Calculated properties

compound  symmetry  system  measured  method  remark  result
wolframite-type magnesium molybdate  -  -  -  DFT-r2SCAN  -  electron effective mass 1.82 m₀
Ag4PtAu  P-3m1  2 + 2 superlattice  -  EAM (force field)  -  cell volume per atom 16.3 Å3/atom
Ag2SiSSe2  Cmc21  -  -  DFT-PBEsol  -  threshold energy for strong absorption (10 per micrometer) 1.873 eV; reflectivity at 589 nm 31.76 %; n at 589 nm 3.443; imaginary part of the refractive index at 589 nm 0.665; n at 193 nm 2.042; imaginary part of the refractive index at 193 nm 1.625
Ca2SnPbAsP  P4mm, No. 99  SL with (m, n) = (1, 1)  -  PET-OMAD-S (machine-learned potential)  -  c44 18.19 GPa; ν_VRH 0.269; longitudinal sound speed in the polycrystalline material 3.681 km s⁻¹; transverse elastic wave velocity in the polycrystal 2.069 km s⁻¹; θ_D from elastic constants 229.8 K
BaSrNi2Zn2Si2Ge2  C222, No. 21  SL with (m, n) = (1, 1)  -  DFT-HSE06  -  formation energy per atom -0.38 eV per atom
MgAu3  Pmmn, No. 59  -  MgAu3 (Cmcm): volume = 16.92 Å³/atom (diffraction)  PET-OMat-S (machine-learned potential)  -  cell volume per atom 17.8 Å3/atom
kotulskite (palladium monotelluride)  P63/mmc, No. 194  -  volume = 21.17 Å³/atom (diffraction)  SevenNet-l3i5 (machine-learned potential)  -  cell volume per atom 22.1 Å3/atom
LaYPt4Ga4  P4/nmm, No. 129  SL with (m, n) = (2, 2)  -  DFT-PBEsol  -  theoretical bandgap 0.00 eV
Ti2Ni2SiGe  P21/m  2 + 2 superlattice  -  DFT-r2SCAN  -  average distance d_avg from Si to the 9 nearest atoms 2.474 Å; average distance d_avg from Ge to the 9 nearest atoms 2.516 Å
PtAuAg2  R3m  -  -  MACE-MPA-0 (machine-learned potential)  -  formation energy per atom -0.01 eV per atom
Sc4RuAg2Ga  R-3m, No. 166  -  -  DFT-r2SCAN  -  cell volume per atom 18.7 Å3/atom
Sc3BiSbTe  P2/c, No. 13  SL with (m, n) = (2, 2)  -  DFT-HSE06  -  formation energy per atom -1.11 eV per atom
HfTiZr2S2Se6  Pm, No. 6  SL with (m, n) = (1, 1)  -  LAK  -  direction-averaged hole mass m_h (harmonic mean) 0.333 m₀
Ti2ZnCdMg4  P4/mmm, No. 123  SL with (m, n) = (1, 1)  -  r2SCAN+SOC  not the ground state  net magnetic moment μ 0.40 μB per atom
Au3GaTe2Se2  Fmm2, No. 42  SL with (m, n) = (1, 1)  -  WC  -  density of states within about 0.4 eV of the Fermi energy 0.474 states/eV per atom
CdPbZr6  P4/nmm  2 + 2 superlattice  -  DFT-r2SCAN  -  density of states within about 0.4 eV of the Fermi energy 0.922 states/eV per atom